Calculated properties

When InGa3AlSb5 (R3m) (-2% biaxial strain in the (0001) plane) is calculated with r²SCAN, the average volume per atom is 29.3 Å³ per atom. When Sc₂AlN₃ (#139) (+2.25% strain applied along the [001] axis) is calculated with r²SCAN, the average volume per atom is 10.7 Å³ per atom. We ran PET-OMAD-S (machine-learned potential) on InAl₅As₆ (#21) and found that its average volume per atom is 23.7 Å³ per atom. When zinc silicon nitride (#166) (pressure: 2 GPa) is calculated with GGA-PBEsol, the average volume per atom is 8.5 Å³ per atom. We ran GGA-PBEsol on moly disilicide (#123) and found that its average volume per atom is 15.6 Å³ per atom. Measurements on MoSi2 (I4/mmm) find a volume of 13.42 Å³/atom (diffraction). When PbTe (P63/mmc) (+1.2% biaxial strain in the (11-20) plane) is calculated with rev-vdW-DF2, the average volume per atom is 37.0 Å³ per atom. Experimentally, unstrained PbTe (Fm-3m) has a volume of 33.61 Å³/atom (298 K, diffraction). When InGa₅N₆ (#156) is calculated with GGA-PBEsol, the average volume per atom is 12.0 Å³ per atom. When Sr3CaO4 (Pm-3m) (+1% uniaxial strain along [001]) is calculated with GGA-PBEsol, the average volume per atom is 16.3 Å³ per atom. We ran SevenNet-l3i5 (machine-learned potential) on half-Heusler TiPtGe (#216) and found that its average volume per atom is 17.9 Å³ per atom. We ran PET-OMat-S (machine-learned potential) on Ta₂V₃Cu (#166) and found that its average volume per atom is 14.8 Å³ per atom. When Mo₃WN₄ (#187) (-1.6% strain applied along the [11-20] axis) is calculated with r²SCAN, the average volume per atom is 10.0 Å³ per atom. We ran GGA-PBEsol on TiMnRhPb (#216) and found that its average volume per atom is 15.1 Å³ per atom. We ran GGA-PBEsol on RbNaMgO₂ (#15) (pressure: 15 GPa) and found that its average volume per atom is 13.2 Å³ per atom. When VTa3Nb2C3 (P3m1) is calculated with GGA-PBEsol, the average volume per atom is 13.2 Å³ per atom. We ran r2SCAN+rVV10 on defect stannite zinc indium selenide (#121) and found that its average volume per atom is 26.9 Å³ per atom. Experiment gives ZnIn2Se4 (I-4) a volume of 26.60 Å³/atom (diffraction). We ran optPBE-vdW on Mo₂Ru₃Ir₂Rh (#38) and found that its average volume per atom is 14.5 Å³ per atom. When lanthanum oxide bromide (#129) (pressure: 1.5 GPa) is calculated with r2SCAN+D3(BJ)-ATM, the average volume per atom is 20.8 Å³ per atom. When LaOBr (P4/nmm) at ambient pressure is measured, the volume is 21.07 Å³/atom (diffraction). We ran r²SCAN on Li₂MgHgF₆ (#146) (+2% strain applied along the [0001] axis) and found that its average volume per atom is 11.2 Å³ per atom. When Sn4Te5Se3 (P3m1) is calculated with DFT-LDA, the average volume per atom is 27.3 Å³ per atom. When InAl₃P₂Sb₂ (#115) is calculated with PET-OMat-S (machine-learned potential), the average volume per atom is 26.7 Å³ per atom. We ran HISS on Al₃GaC₂O₂ (#42) and found that its average volume per atom is 11.2 Å³ per atom. We ran PET-MAD-S 1.6+D3(BJ) (machine-learned potential) on BeTe (P-3m1) and found that its average volume per atom is 23.3 Å³ per atom. When Na₄HF₃ (#221) is calculated with AM05, the average volume per atom is 13.0 Å³ per atom. When YGaO₃ (#167) is calculated with HISS, the average volume per atom is 10.8 Å³ per atom. When Sn₂Sc₂Se₅ (#164) is calculated with DFT-LDA, the average volume per atom is 24.3 Å³ per atom. We ran r²SCAN on Hf4CB3 (P4/mmm) and found that its average volume per atom is 13.6 Å³ per atom. When Li₂YScSe₂S₂ (#10) is calculated with PET-OMat-S (machine-learned potential), the average volume per atom is 20.7 Å³ per atom. We ran r²SCAN on Bi₂InSbSe₆ (#6) and found that its average volume per atom is 29.7 Å³ per atom. We ran r2SCAN+rVV10 on YNiAl5 (P4/mmm) and found that its average volume per atom is 17.1 Å³ per atom. When KNa₄F₅ (#166) is calculated with PET-MAD-S 1.6 (machine-learned potential), the average volume per atom is 13.4 Å³ per atom. When Ta4P4Te3Se (C2) is calculated with GGA-PBEsol (remark: doubtful: it relaxed to a cell whose proportions differ from the given one's by over 8%), the average volume per atom is 18.6 Å³ per atom. When Pt3C (R-3c) is calculated with r²SCAN, the average volume per atom is 13.5 Å³ per atom.